First-principles data

With PBEsol, we obtain for O6PbRu2Sr (Pmma, No. 51) (Pmma atomic arrangement with 67% mixed pairs) (remark: doubtful: it includes the strain energy of another functional's geometry) an E_f of -1.63 eV per atom.

With LDA, we obtain for HfN4Nb2Ta (Pmm2, No. 25) an E_f of -1.70 eV per atom.

With PBEsol, we obtain for Hf2O6PbSr (Pmm2, No. 25) an E_f of -2.97 eV per atom.

With r²SCAN, we obtain for fluorite cadmium fluoride (Fm-3m, No. 225) an E_f of -2.49 eV per atom. Experiment gives it a formation enthalpy of -700 kJ/mol (298 K, thermochemical tables).

Calculations on Ti2MoCN2 (Imm2) with LDA (remark: doubtful: it includes the strain energy of another functional's geometry) yield an E_f of -1.33 eV per atom.

With SevenNet-0 (machine-learned potential), we obtain for B2 IrAl (Pm-3m) an E_f of -0.95 eV per atom. Measurements on IrAl (Pm-3m) find a formation enthalpy of -185 kJ/mol (give or take 0.018, by direct synthesis calorimetry).

Calculations on Pd2Si (palladium silicide) (P6_3/mmc, No. 194) with PBEsol yield an E_f of -0.56 eV per atom. Experimentally, Pd2Si (P-62m) has a formation enthalpy of -240 kJ/mol (298 K).

With LDA, we obtain for GeO3Zr (I4/m, No. 87) (remark: doubtful: it includes the strain energy of another functional's geometry) an E_f of -2.61 eV per atom.